Compound	Space group	System	Method	Result	expt.
CuAuPtRu	#25	-	r2SCAN	D(E) averaged from about 0.2 eV below to about 0.2 eV above EF 0.831 states/eV per atom; mean carrier speed at the Fermi energy 3.436 10⁵ m/s; degree of spin polarisation around EF 3.81 %; largest on-site spin moment 1.183 Bohr magnetons	-
A-type scandium oxide	-	-	r2SCAN	cell volume per atom 11.1 Å³ per atom	Sc2O3 (Ia-3): volume 11.96 Å³/atom (diffraction)
AlZnScO4	#160	-	PBEsol	wavenumber of the lowest-lying optical phonon at the Brillouin zone centre (negative if imaginary) 107.0 cm^-1	-
In4Se3S	#156	neutral sulfur on the selenium site (site 2 of 3), 32-atom simulation cell, with respect to the elemental phases	PBE+D3(BJ)	formation energy -0.22 eV	-